Computed values

With PET-OMat-S (machine-learned potential), we obtain for rhombohedral CoNi3 [R-3m] a minimum optical phonon frequency ω_min at the Γ point (imaginary modes negative) of 105.4 cm-1.

Calculations on trigonal Re2SSe3 [P-3m1] with vdW-DF-cx yield a minimum optical phonon frequency ω_min at the Γ point (imaginary modes negative) of -205.5 cm-1.

With PBEsol, we obtain for tetragonal Mg2HgO3 [P4/nmm] a minimum optical phonon frequency ω_min at the Γ point (imaginary modes negative) of 28.62 cm-1.

Calculations on monoclinic SnMoS4 [Cm] with rVV10 yield a minimum optical phonon frequency ω_min at the Γ point (imaginary modes negative) of 55.64 cm-1.

Calculations on δ-Al3Ni2 (-2% uniaxial strain along [11-20]) with HSE06 yield a minimum optical phonon frequency ω_min at the Γ point (imaginary modes negative) of 204.5 cm-1.

Calculations on rhombohedral RuPt2Al4 [R-3m] (+2% uniaxial strain along [0001]) with PBEsol yield a minimum optical phonon frequency ω_min at the Γ point (imaginary modes negative) of 93.48 cm-1.

With r²SCAN, we obtain for tetragonal La3RuZn2 [P4/mmm] (-1.6% biaxial strain in the (001) plane) a minimum optical phonon frequency ω_min at the Γ point (imaginary modes negative) of 42.74 cm-1.

With r²SCAN+D3(BJ), we obtain for triclinic Nb2TiSnS8 [P-1] (+3% uniaxial strain along [001], other dimensions held) a minimum optical phonon frequency ω_min at the Γ point (imaginary modes negative) of -70.21 cm-1.

With HSE06, we obtain for L21 Co2FeAl (-3.6% uniaxial strain along [001], other dimensions held) a minimum optical phonon frequency ω_min at the Γ point (imaginary modes negative) of 251.2 cm-1.

With HSE06, we obtain for tetragonal LaNi2P2 [I4/mmm] (on the lattice of ZrNi2P2) a minimum optical phonon frequency ω_min at the Γ point (imaginary modes negative) of 193.3 cm-1.

Calculations on half-Heusler TiCoSb [F-43m] (-0.75% biaxial strain in the (001) plane) with PBEsol yield a minimum optical phonon frequency ω_min at the Γ point (imaginary modes negative) of 235.3 cm-1, an average lattice thermal conductivity at 300 K of 25.91 W/(m K), a lattice thermal conductivity perpendicular to the c axis at 300 K of 26.22 W/(m K), a lattice contribution to the c-axis thermal conductivity at 300 K of 25.28 W/(m K) and an orientation-averaged phonon thermal conductivity at 300 K for isotopically pure material of 26.54 W/(m K). As measured, unstrained TiCoSb (F-43m) has a thermal conductivity of 19 W/(m K) (polycrystal, 295 K). As measured, unstrained TiCoSb (half-Heusler, F-43m) has a thermal conductivity of 8.07 W/(m K) (300 K, lattice part, electronic part subtracted by Wiedemann-Franz law).

With PBEsol, we obtain for tetragonal MgGa2SiN4 [I-42m] (+1.5% biaxial strain in the (001) plane) a minimum optical phonon frequency ω_min at the Γ point (imaginary modes negative) of 202.8 cm-1, an average lattice thermal conductivity at 300 K of 67.84 W/(m K), a lattice thermal conductivity perpendicular to the c axis at 300 K of 70.36 W/(m K), a lattice contribution to the c-axis thermal conductivity at 300 K of 62.79 W/(m K) and an orientation-averaged phonon thermal conductivity at 300 K for isotopically pure material of 71.81 W/(m K).

Calculations on tetragonal MgZn3S4 [P-4m2] (on the lattice of CdZn3S4) with PBEsol yield a minimum optical phonon frequency ω_min at the Γ point (imaginary modes negative) of 70.78 cm-1, an ε_∞ (isotropic average) of 5.548, a static refractive index n(0) averaged over directions of 2.355 and a refractive index difference n_e − n_o of -0.026.

Calculations on PtAu2Cu9 [P-3m1] with PBEsol yield a minimum optical phonon frequency ω_min at the Γ point (imaginary modes negative) of 72.53 cm-1.

Calculations on rhombohedral Hg2Zn3Se4Te [R3m] (+0.5% biaxial strain in the (0001) plane) with r²SCAN yield a minimum optical phonon frequency ω_min at the Γ point (imaginary modes negative) of 17.14 cm-1.

Calculations on monoclinic Ba4Tl3InAs4 [Cm] with PBEsol yield a minimum optical phonon frequency ω_min at the Γ point (imaginary modes negative) of 44.23 cm-1.

Calculations on tetragonal Mg5S4Te [I-4m2] (-1% biaxial strain in the (001) plane) with r²SCAN+D3(BJ)-ATM yield a minimum optical phonon frequency ω_min at the Γ point (imaginary modes negative) of 51.54 cm-1, an ε_∞ (isotropic average) of 4.088, a static refractive index n(0) averaged over directions of 2.022 and a refractive index difference n_e − n_o of -0.002.

Calculations on rock-salt CaO [Fm-3m] (+0.8% uniaxial strain along [110]) with PBEsol yield a minimum optical phonon frequency ω_min at the Γ point (imaginary modes negative) of 268.4 cm-1, an ε_∞ (isotropic average) of 3.851 and a static refractive index n(0) averaged over directions of 1.962. In experiments on unstrained CaO (lime, cubic, Fm-3m), the refractive index is 1.837 (at 589 nm). In experiments on unstrained CaO (rock salt, Fm-3m), the electronic permittivity is 3.4.

With SevenNet-l3i5 (machine-learned potential), we obtain for triclinic TiAgCl6 [P-1] a minimum optical phonon frequency ω_min at the Γ point (imaginary modes negative) of 34.12 cm-1.

With HSE06+D3(BJ), we obtain for orthorhombic Cu2SnGeO6 [Pmm2] (remark: not the ground state) a minimum optical phonon frequency ω_min at the Γ point (imaginary modes negative) of 15.85 cm-1.

With HSE06, we obtain for orthorhombic VPd [Pmma] a minimum optical phonon frequency ω_min at the Γ point (imaginary modes negative) of -224.3 cm-1.

Calculations on tetragonal SrMnRhP2 [I-4m2] with PET-OMat-S (machine-learned potential) yield a minimum optical phonon frequency ω_min at the Γ point (imaginary modes negative) of 98.42 cm-1.

Calculations on SnSi3CGe3 [P3m1] with SevenNet-0 (machine-learned potential) yield a minimum optical phonon frequency ω_min at the Γ point (imaginary modes negative) of 55.19 cm-1.

Calculations on cubic Sc4PSe3 [Pm-3m] (+2% biaxial strain in the (111) plane, other dimensions held) with HSE03 yield a minimum optical phonon frequency ω_min at the Γ point (imaginary modes negative) of 77.81 cm-1.